Computed values

rhombohedral InBAsBi (R3m, No. 160), (11-20) surface plane, 4.1-Å-thick slab by r²SCAN => computed lowest direct bandgap 1.235 eV
galena (lead sulfide) (Fm-3m, No. 225), (001) surface plane, 11.9-Å-thick slab by WC => computed lowest direct bandgap 1.377 eV; vs expt.: bulk PbS (rocksalt, Fm-3m): smallest direct gap 0.41 eV (300 K)
monoclinic Ga₃Al₂As₅ (Cm, No. 8), (010) surface plane, 8.1-Å-thick slab by HSE06@PBE => computed lowest direct bandgap 1.979 eV; vs expt.: Al0.40Ga0.60As (alloy, F-43m): band gap 1.92 eV (film, 296 K, band-edge photoluminescence peak energy, composition by AES)
InGa2PAs2 (P3m1), (11-20) surface, 6.2 Å film by r²SCAN => computed lowest direct bandgap 0.926 eV
hexagonal boron nitride (BN) (P-6m2, No. 187), sheet, 2-layer by PBEsol => computed lowest direct bandgap 4.463 eV; vs expt.: BN (hexagonal layered, P63/mmc): smallest direct gap 6.36 eV (film, 300 K, photocurrent excitation spectroscopy)
trigonal B₂AlAsSb₂ (P3m1, No. 156), (11-20) surface plane, 3.8-Å-thick slab by r²SCAN => computed lowest direct bandgap 1.466 eV
tetragonal YScN₂ (P4/mmm, No. 123), (110) surface plane, 11.8-Å-thick slab by LDA (remark: doubtful: the gap is so narrow that the bands may be crossed or inverted) => computed lowest direct bandgap 0.035 eV
monoclinic W₂SSe₃ (C2/m, No. 12), sheet, 2-layer by GLLB-SC => computed lowest direct bandgap 2.067 eV